First-principles data

r²SCAN+rVV10 predicts that the (2 1 0) facet of orthorhombic ZrMnAs (Pnma) has a workfunction of 4.01 eV. HSE06 hybrid DFT gives monoclinic GeS$_2$ (P2$_1$/c) a calculated E$_{gap}$ of 3.16 eV. Experiment gives GeS2 (phase not stated) a band gap of 3.4 eV. a hydrogen-like model (on r²SCAN+rVV10's band mass) predicts that Y substituting for Sn (Y$_{\mathrm{Sn}}$) in tetragonal Cd$_2$SnSiAs$_4$ (I-4) (remark: a hydrogen-like estimate) has an acceptor level above the VBM of 0.02 eV and a deepest defect level measured from the nearest band edge of 0.02 eV. r2SCAN meta-GGA gives the (0 0 1) facet of tetragonal NdMn$_2$Si$_2$ (I4/mmm) a workfunction of 2.49 eV. r²SCAN+U predicts that Mn7V5O16 (P-1) has a ΔE$_f$ of -2.27 eV atom⁻¹. r2SCAN meta-GGA gives tetragonal Ca$_5$Bi$_3$O (I4/mcm) a magnetization M of 0.00 μ_B/atom. r2SCAN meta-GGA gives the neutral O vacancy (V$_{\mathrm{O}}$) in monoclinic Mg$_5$Al$_7$O$_{16}$ (P2/m) a vacancy-induced change in total magnetic moment of -1.94 Bohr magnetons. r2SCAN meta-GGA predicts that gamma′-Ni3Al (Pm-3m) has a shear modulus of 102 GPa and a Young's modulus E of 261 GPa. In experiments on Ni3Al (Pm-3m), the shear modulus is 77 GPa (γ', polycrystalline average) and the Young's modulus is 203.1 GPa (cubic L12, ceramic, 300 K). r2SCAN meta-GGA predicts that orthorhombic MgCd$_2$MnTe$_4$ (Pmm2) has a magnetization M of 0.00 μ_B/atom. a search for surface states (r²SCAN) gives cubic Er$_2$Ge$_2$O$_7$ (remark: may differ on a face or cut of like energy; a learned potential puts a cut that couldn't be used 0.39 J/m² lower; 4f levels left out) a calculated energy depth to which empty surface states extend into the bandgap of 0.49 eV, a calculated in-gap extent of occupied surface states above the bulk VBM of 0.84 eV and a calculated total extent of surface states into the band gap of 1.33 eV. r2SCAN meta-GGA predicts that tetragonal SrMg$_8$Zn$_4$ (I4/mmm) has a K$_0$ of 46 GPa. r2SCAN meta-GGA predicts that Mn2Fe5Al (I4/mmm) has a shear modulus of 59 GPa and a Young's modulus E of 155 GPa. derived from HSE06, and from the study of self-trapping (r²SCAN+rVV10, with the carrier's self-interaction removed), with any spin-orbit correction predicts that monoclinic La$_2$O(CN$_2$)$_2$ (C2/c) has a calculated energy gap, corrected for any spin-orbit coupling, minus the depth of the self-trapped hole (STH) state measured from the VBM of 3.44 eV. r²SCAN+rVV10 predicts that orthorhombic La$_2$RhSi (Amm2) has a K$_0$ of 69 GPa. r²SCAN+rVV10 gives the (3 1 1) facet of tetragonal RaAu$_2$Bi$_4$ (P4$_2$/mnm) (remark: perhaps lowered by a distortion) a γ$_{surf}$ of 0.54 J/m². r2SCAN meta-GGA predicts that the neutral N vacancy (V$_{\mathrm{N}}$) in rhombohedral SmBN$_2$ (R-3c) (N-rich) has a ΔE$_f$ of 4.72 eV. r2SCAN meta-GGA gives orthorhombic DyCrO$_3$ (Pnma) a K$_0$ of 212 GPa. r²SCAN+rVV10 predicts that monoclinic InSbSe (Pm) has an E$_b$ (hydrogenic donor) of 58.4 meV, a hydrogenic donor radius of 12.7 Å and a static dielectric constant for point-charge screening of 9.7. r2SCAN meta-GGA gives orthorhombic ZrNbO$_4$F (P222$_1$) a D$_{calc}$ of 4.75 g/cm3, a decomposition energy ΔE$_d$ (compound minus competing phases) of 37 meV per atom and a cohesion energy of 6.80 eV atom⁻¹. r2SCAN meta-GGA gives a neutral Te vacancy in stannite Cu2ZnSiTe4 (I-42m) a vacancy-induced change in total magnetic moment of 0.00 Bohr magnetons. r²SCAN+rVV10 gives cubic Hg$_7$Cd$_{24}$GaSe$_{32}$ (P-43m) a magnetization M of 0.00 μ_B/atom. r²SCAN+rVV10 predicts that the (112) surface of V5Ge3 (I4/mcm) has a workfunction of 4.06 eV. the study of a defect in HSE06 (in r²SCAN+rVV10's lattice) gives the Sb vacancy (V$_{\mathrm{Sb}}$) in hexagonal LiBaSb (P6$_3$/mmc) a HSE06 energy separation between the deepest antimony vacancy level and the nearer band edge of 0.40 eV. r2SCAN meta-GGA gives GaAlN2 (Pmc21) a calculated E$_{gap}$ of 3.56 eV. r2SCAN meta-GGA gives monoclinic Sc$_6$Te$_3$Se$_2$ (C2/m) an elongation of the equilibrium morphology of 1.01, a flatness of the equilibrium crystal shape of 1.01, a fraction of the Wulff shape covered by the predominant {hkl} family of 65 %, a weighted surface energy of the Wulff shape of 0.481 J/m², an energy of formation for a particle 5 nanometres in size of -1.184 eV atom⁻¹ and a degree of sphericity of the equilibrium crystal habit of 0.81. the study of doping limits (r²SCAN+rVV10, against HSE06's band edges) predicts that monoclinic CuAlTeS (Cc) has an n-type doping limit (E$_{CBM}$ − E$_F$) of 1.41 eV and a p-type pinning level E$_{pin}$ − E$_{VBM}$ of 0.00 eV. r2SCAN meta-GGA gives α-LiGaO$_2$ a D$_{calc}$ of 5.12 g/cm3, a decomposition energy ΔE$_d$ (compound minus competing phases) of 34 meV per atom and a cohesion energy of 4.68 eV atom⁻¹. As measured, LiGaO2 (phase not stated) has a density of 4187 kg/m³ (single crystal, orthorhombic 2mm). r2SCAN meta-GGA gives the (0 0 1) facet of monoclinic Hf$_3$BSe$_3$ (P2$_1$/m) a workfunction of 4.95 eV. RPBE gives the (0001) surface of RuIr (P-6m2) (remark: on the Ru side of (0001), next to Ru) a DFT-RPBE N$_2$ dissociation barrier relative to the adsorbed molecule of 1.88 eV, a RPBE activation energy for N$_2$ dissociation from the gas phase of 1.50 eV, a dissociative chemisorption energy of N$_2$ with fragments on neighbouring sites at the RPBE level of 0.44 eV and a DFT-RPBE transition state energy for dissociative chemisorption of N$_2$ of 1.5 eV. r2SCAN meta-GGA predicts that L12 ScAl$_3$ has a magnetization M of 0.00 μ_B/atom. r²SCAN+U predicts that triclinic Na$_{32}$Mn$_7$O$_{28}$(CO$_4$) (P1) has a shear modulus of 28 GPa and a Young's modulus E of 72 GPa. HSE06 hybrid DFT gives monoclinic Al$_4$GeO$_8$ (C2/m) a calculated smallest direct band-gap energy E$_g$,dir of 6.01 eV and a calculated fundamental gap including spin–orbit effects of 5.95 eV.